Simulation summary

PET-OMat-S (machine-learned potential) run on AlCuNi (space group Cmcm), (010)-plane biaxial strain: -2.4% finished: lowest optical-branch frequency at the BZ center (negative for an imaginary mode) = 74.76 cm^-1
vdW-DF-C09 run on KTlLi4Nb2S8 (space group Pm) finished: conduction-band effective mass = 1.86 m_e
DFT-LDA run on Sn2Ag (space group Fm-3m) (remark: without LO-TO splitting) finished: highest Γ-point phonon frequency = 124 cm^-1
GGA-PBEsol run on NaCsSeF6 (space group P312) finished: single-crystal elastic constant C13 = 13.50 GPa, single-crystal elastic constant C33 = 26.08 GPa, single-crystal elastic constant C44 = 9.80 GPa, ν_VRH = 0.331, polycrystalline longitudinal elastic wave velocity vl = 3.080 km s⁻¹, polycrystalline transverse sound velocity = 1.549 km s⁻¹
rVV10 run on 1T-SnSe2 (space group P-3m1), +1.5% uniaxial strain along [1-100] (remark: without LO-TO splitting) finished: highest Γ-point phonon frequency = 217 cm^-1
PET-OMAD-S (machine-learned potential) run on InTa3 (space group P4/mmm), +1.6% strain applied along the [001] axis finished: volume = 18 Å³ per atom
SevenNet-l3i5 (machine-learned potential) run on palmierite-type Ba3Nb2O8 (space group R-3m), -1.6% biaxial strain in the (0001) plane finished: volume = 18 Å³ per atom; vs measured: unstrained Ba3Nb2O8 (R-3m): volume 17.29 Å³/atom (diffraction)
rSCAN run on Mg4CsAs3 (space group P4/mmm) finished: ΔHf = -0.8 eV atom⁻¹
r²SCAN run on RuMoV2 (space group Fm-3m) finished: ΔHf = -0.3 eV atom⁻¹
HSE run on TlSe-type In0.5Ga0.5Te, (110)-plane biaxial strain: +2% finished: volume = 32 Å³ per atom
PBEsol+D3(BJ) run on KMg4SbBi2 (space group P4/mmm), +1.6% strain applied along the [001] axis finished: strain energy Es = 1.022 meV/atom, uniaxial stress (tension positive) = 0.704 GPa
HSE run on K5H4F (space group R-3m), shear strain of +1.2% between the [0001] and [11-20] directions finished: lowest optical-branch frequency at the BZ center (negative for an imaginary mode) = 49.14 cm^-1